First-principles data

Bi$_4$OSe$_5$, two-dimensional (2D) nanosheet by r2SCAN => theoretical smallest direct gap 1.615 eV
KBe$_2$BO$_3$F$_2$ (No. 155), relaxed from C2 by PBEsol => density 2.416 g/cm³, mean distance to the nearest neighbour 1.593 Å, lattice constant a 4.424 Å, lattice constant c 18.72 Å, shortest distance from Be to another atom 1.526 Å; vs experiment: density = 2.41 g/cm³ (single crystal), a = 4.427, c = 18.744 Å
LaCrGe$_3$ (No. 194), -1% equibiaxial strain in (0001) by LDA => net moment 0.24 μB/atom; vs experiment: unstrained LaCrGe3 (hexagonal, P63/mmc): saturation moment per atom = 0.25 μB
BaFe4Cu5Sn4 (I4/mcm) by PBE => lattice constant a 8.682 Å, lattice constant c 12.78 Å
Ba$_4$Mg$_2$In$_2$Si$_3$Ge (No. 42), uniaxial [001] strain of -0.5% by PBEsol => theoretical band gap 0.00 eV
Li$_{16}$Sb$_2$N$_8$O (No. 148), at a pressure of 6 GPa by PBE => theoretical band gap 2.68 eV
Na$_2$Cu$_2$TeO$_6$ (No. 12), +1.5% [001] uniaxial strain, lateral dimensions fixed by PBEsol => largest spin moment on one atom 0.542 μB, energy relative to the unstrained cell 0.890 meV/atom, uniaxial stress, positive in tension 1.516 GPa
GeSi$_3$C$_6$ (No. 8) by MACE-MPA-0 (machine-learned potential) (remark: doubtful: this method may have relaxed the cell to another structure than the given one) => bulk modulus 150 GPa